Computed values

r²SCAN gives orthorhombic InPO₄ (space group No. 65) a volume of 10.0 A^3/atom. Experimentally, InPO4 (Cmcm) has a volume of 11.75 Å³/atom (diffraction).
LDA gives monoclinic GaCl₂Br (space group No. 12) (at a pressure of 6 GPa) a volume of 22.4 A^3/atom.
rVV10 gives trigonal HfSn₂Se₆ (space group No. 164) a volume of 26.7 A^3/atom.
PET-MAD-S 1.6 (machine-learned potential) predicts that orthorhombic TiNbN₂ (space group No. 25) has a volume of 10.2 A^3/atom.
HSE06 predicts that cubic YZrCu₂ (space group No. 225) (remark: doubtful) has a volume of 19.3 A^3/atom.
r²SCAN predicts that InGaAl3P5 (space group Imm2) (-0.5% biaxial strain in the (001) plane) has a volume of 21.3 A^3/atom.
PBEsol predicts that Sr3Ag2Mg2P4 (space group P-3m1) (+1% biaxial strain in the (10-10) plane) has a volume of 23.0 A^3/atom.
LDA predicts that monoclinic Ca₂InSbO₆ (space group No. 12) has a volume of 12.5 A^3/atom.
rev-vdW-DF2 gives orthorhombic S (space group No. 67) (at a pressure of 8 GPa) a volume of 18.9 A^3/atom. Experimentally, S (Fddd) at ambient pressure has a volume of 25.76 Å³/atom (298 K, diffraction).
BEEF-vdW predicts that GaAl3 (space group C2/m) has a volume of 16.8 A^3/atom.
HSE06 gives tetragonal CaIr₂SiSn (space group No. 107) a volume of 18.9 A^3/atom.
HSE06 predicts that BaMgAg2V2O8 (space group P-3) (+1.5% uniaxial strain along [1-100]) has a volume of 13.8 A^3/atom.
SevenNet-l3i5 (machine-learned potential) predicts that orthorhombic AlRuGa (space group No. 47) has a volume of 17.0 A^3/atom.
r2SCAN+rVV10 predicts that fluorite-type PtSn₂ has a volume of 22.4 A^3/atom. Experiment gives PtSn2 (Fm-3m) a volume of 22.25 Å³/atom (diffraction).
SevenNet-0 (machine-learned potential) gives CsRbK2I4 (space group P2/m) a volume of 50.9 A^3/atom.
PBEsol gives Rb5CuSbAs (space group R3m) a volume of 36.2 A^3/atom.
PET-OMAD-S (machine-learned potential) gives orthorhombic HfTa₂WC₄ (space group No. 25) a volume of 11.0 A^3/atom.
SevenNet-0+D3(BJ) (machine-learned potential) gives tetragonal POBr (space group No. 129) a volume of 15.7 A^3/atom.
HSE06 gives tetragonal VCrNi₈ (space group No. 83) (-2.4% (001) biaxial strain) a volume of 10.4 A^3/atom.
r²SCAN gives monoclinic AlGaTe₃ (space group No. 9) a volume of 32.5 A^3/atom.
HSE06 predicts that rhombohedral InGa₃P₃Bi (space group No. 160) has a volume of 24.4 A^3/atom.
OFR2 gives orthorhombic WN (space group No. 62) a volume of 10.1 A^3/atom. In experiments on WN (P-6m2), the volume is 10.23 Å³/atom (diffraction).
HSE12s predicts that trigonal BaMgCu₂P₂ (space group No. 164) (-0.5% (112̄0) biaxial strain) has a volume of 18.8 A^3/atom.
LDA predicts that SiGe7 (space group P-4m2) (at 2 GPa) has a volume of 21.3 A^3/atom.